First-principles data

We ran PBEsol on a sheet of As4Se4BrClI2 (+1.5% uniaxial strain along a shortest lattice vector) and found that its ionization potential is 5.39 eV.

When Fe4Ni5Pt [P2/m] (-4.5% biaxial strain parallel to (100), zero out-of-plane strain) is calculated with EAM (force field), the elastic strain energy is 64.84 meV/atom and the average in-plane stress (tensile positive) is -23.09 GPa.

When LiAsF6 (lithium hexafluoroarsenate) [R-3] ((0001) in-plane biaxial strain of -1.6%) is calculated with r2SCAN (remark: doubtful: the pseudopotential, basis or grid may have caused an error), the density is 3.704 g/cm3.

We ran PBEsol on ordered PbGe0.5Si0.5O4 [Cmm2] ((010) in-plane biaxial strain of +1.5%) and found that its unit-cell parameter a is 6.631 Å, its unit-cell parameter b is 6.522 Å, its lattice parameter c is 6.338 Å, its density is 7.792 g/cm3, its ⟨d_NN⟩ is 1.905 Å and its minimum distance from Ge to its nearest neighbors is 1.908 Å.

We ran PBEsol on Zn3Zr [Fm-3m] and found that its D(E) averaged from about 0.2 eV below to about 0.2 eV above E_F is 0.331 states/eV per atom and its average electron speed at the Fermi level is 5.133 10⁵ m/s.

We ran PBEsol on BaCrSb2 [I4/mmm] (at 4.5 GPa) and found that its D(E) averaged from about 0.2 eV below to about 0.2 eV above E_F is 0.676 states/eV per atom and its maximum spin magnetic moment on a single atom is 2.891 Bohr magnetons.

We ran PBEsol on O6Si2Ti [C2] ((100) in-plane biaxial strain of +1%) and found that its lowest zone-center optical phonon frequency (negative if imaginary) is 74.43 1/cm, its mean electronic dielectric constant ε_∞ is 2.856 and its directionally averaged long-wavelength refractive index is 1.690.

When AgAuCo2In8 [P422] is calculated with PET-OMat-S (machine-learned potential), the single-crystal elastic constant C44 is 11.33 GPa, the ν_H is 0.389, the aggregate compressional wave velocity V_P is 3.093 km/s, the v_t (polycrystal) is 1.317 km/s and the Debye temperature from elastic wave velocities is 161.1 K.

We ran LDA on Ge4PbSi7 [Cm] (remark: doubtful: it includes the strain energy of another functional's geometry) and found that its formation energy from the elements is 0.12 eV atom⁻¹.

As measured, MgO (Fm-3m) has a band gap of 7.8 eV. When MgO [Pm-3n] is calculated with LDA, the calculated lowest direct band-gap energy E_dir is 2.873 eV.

When Al2O5Si (Pnma) is measured, the volume is 10.37 Å³/atom (diffraction). When sillimanite (Al2O5Si) is calculated with PBE+D4, the V/N is 10.5 Å3/atom.

We ran PBE on Na2TaNbO6 [R3] (+1% biaxial strain in the (0001) plane) (remark: doubtful) and found that its electron band mass is 3.01 m_0.

When ordered Ge0.5Si0.5O2 [Cmmm] ((001) in-plane biaxial strain of +1%) is calculated with rigid-ion Morse (force field), the elastic strain energy is 2.506 meV/atom and the average in-plane stress (tensile positive) is 4.408 GPa.

When AgCu2In2Ni [P-6m2] is calculated with SevenNet-0 (machine-learned potential), the V/N is 16.2 Å3/atom.

Experimentally, CaMnO3 (orthorhombic perovskite, Pnma) at ambient pressure has an ordered moment of 2.75 μB (for Mn). We ran LDA+U on CaMnO3 (calcium manganate) [Pm-3m] (P = 2.5 GPa) and found that its maximum spin magnetic moment on a single atom is 2.860 Bohr magnetons.

When alarsite (aluminium arsenate) ((0001) in-plane biaxial strain of +4.5%) is calculated with SevenNet-l3i5+D3(BJ) (machine-learned potential), the elastic strain energy is 10.18 meV/atom and the average in-plane stress (tensile positive) is 2.459 GPa.